1. Ni3Ga2Se2 (R-3m): r2SCAN meta-GGA volume per atom 15.2 A^3/atom
2. C₇H₇BrN₂S (P1̄): r²SCAN+D3(BJ) volume per atom 11.6 A^3/atom [experiment: volume 11.90 Å³/atom (100 K, diffraction)]
3. LaNi (P6₃/mmc): HSE12s+SOC volume per atom 23.4 A^3/atom
4. AgCdF₃ (Pm3̄m): SCAN volume per atom 16.2 A^3/atom
5. MgNi₄Ga₃ (R3̄m), at p = 4 GPa: PET-OMat-S (machine-learned potential) volume per atom 12.3 A^3/atom
6. CdPd₅Zn₂ (I4/mmm): r2SCAN meta-GGA volume per atom 15.1 A^3/atom
7. Hg₃Cd₂S₅ (R3m): r2SCAN meta-GGA formation energy from the elements -0.43 eV per atom
8. Pb₂RuTaO₆ (P4/mmm), biaxial ε∥ = -1%, (110) plane: r2SCAN meta-GGA average DOS within approximately ±0.2 eV of the Fermi level 0.216 states/eV per atom, spin polarization near the Fermi level -93.54 %, maximum local spin moment 0.770 μ_B, elastic strain energy 2.595 meV per atom, average in-plane normal stress (+ tensile, − compressive) -3.055 GPa
9. HgIn₄Sb₄Se (R3m): PET-OMat-S (machine-learned potential) Hill shear modulus 16.01 GPa, Young's modulus E in the Hill approximation 42.32 GPa, second-order elastic constant C11 65.20 GPa, second-order elastic constant C12 28.77 GPa, second-order elastic constant C13 23.87 GPa, second-order elastic constant C33 71.54 GPa
10. 1T-TaS₂ (P3̄m1): DFT-LDA (remark: doubtful: it includes the strain energy of another functional's geometry) ΔE (vs. P6̄m2 phase) 23.15 meV per atom
11. γ-TeO₂: DD-r²SCANH calculated minimum direct energy gap 5.443 eV [experiment: TeO2 (alpha-TeO2 (paratellurite), P41212): smallest direct gap 3.79 eV (powder, diffuse reflectance spectroscopy)]
12. RuMo2SiN2 (P4mm): r2SCAN meta-GGA average DOS within approximately ±0.2 eV of the Fermi level 0.766 states/eV per atom
13. Ti2TaAl (P4/mmm): EAM (force field) (remark: doubtful: it relaxed to a cell whose proportions differ from the given one's by over 8%) bulk modulus B0 97 GPa
14. Cu₂CdSnTe₄ (Aem2): HSE06 hybrid DFT (remark: doubtful: it includes the strain energy of another functional's geometry) formation energy from the elements -0.27 eV per atom
15. Hf3Zr3GeSi2 (P-62m), +1.5% biaxial strain in the (11-20) plane: r²SCAN+SOC average DOS within approximately ±0.2 eV of the Fermi level 0.534 states/eV per atom
16. Cu₂HfSSe₂ (C2/m): MACE-MPA-0 (machine-learned potential) volume per atom 20.8 A^3/atom
17. Hf2PdNiSi4 (Pm): SCAN+rVV10 formation energy from the elements -0.43 eV per atom
18. double perovskite Ba₂CaWO₆ (Fm3̄m): MACE-MPA-0 (machine-learned potential) volume per atom 15.5 A^3/atom [experiment: Ba2CaWO6 (I4/m): volume 14.81 Å³/atom (diffraction)]
19. Ni₂SiO₄ spinel, at p = 10 GPa: HSE06 hybrid DFT hole effective mass mh* harmonically averaged over directions 1.142 m_0, maximum local spin moment 1.702 μ_B [experiment: Ni2SiO4 (Pnma): ordered moment 2.08 μB (for Ni, the larger of two sites' moments, at 2 K, by neutron diffraction, on a powder)]
20. Sc₄IrNi₂Zn (R3̄m), -1.5% axial strain in the [11̄00] direction: r2SCAN meta-GGA a-axis lattice constant 4.496 Å, unit-cell parameter c 22.48 Å, density 6.954 g/cm³, avg. NN distance rNN 2.734 Å, shortest bond length from Sc to its first coordination sphere 2.723 Å, longest Sc–X distance (X = first-shell neighbor) 3.304 Å
21. chalcopyrite CuAlS2 (I-42d): PET-MAD-S 1.6+D3(BJ) (machine-learned potential) volume per atom 18.1 A^3/atom [experiment: volume 18.57 Å³/atom (diffraction)]
22. C₃₀H₃₂N₂O₂ (P1̄), at p = 2 GPa: DD-RSH-CAM calculated band gap 2.01 eV
23. HfAu₄Hg (C2/m): HISS calculated band gap 0.00 eV
24. Mg₄LaAl₃ (P4/mmm), fixed Mg₄LaGa₃ cell: r²SCAN+SOC average DOS within approximately ±0.2 eV of the Fermi level 0.348 states/eV per atom
25. BaC₄O₄ (I4₁/amd): r2SCAN meta-GGA formation energy from the elements -1.29 eV per atom
26. C₆H₁₂N₂S₄ (P1̄): PBEsol+D3(BJ) bulk modulus B0 19 GPa
27. Ti₂ZrMoS₈ (P2/m), -2.25% axial strain in the [100] direction: rVV10 volume per atom 19.9 A^3/atom
28. In₃AlNP₃ (P3m1): HSE06 hybrid DFT volume per atom 21.6 A^3/atom
29. Ba₂Rh₂Zn (R3̄m): PET-OMat-S (machine-learned potential) formation energy from the elements -0.26 eV per atom
30. As₅P₃ (P1), ordered P1 structure with 75% unlike-atom pairs: r²SCAN+D3(BJ) volume per atom 22.0 A^3/atom
31. HfV4Mo (Cmmm), on the lattice of TiV4Mo: DFT (PBEsol) average DOS within approximately ±0.2 eV of the Fermi level 1.197 states/eV per atom, Hill shear modulus 71.81 GPa, Young's modulus E in the Hill approximation 194.8 GPa, Poisson's ratio (Voigt–Reuss–Hill average) 0.357, polycrystalline longitudinal sound velocity 5.804 km/s, vt (polycrystal) 2.740 km/s
32. In₂BP₂As (Cm): r2SCAN meta-GGA bulk modulus B0 80 GPa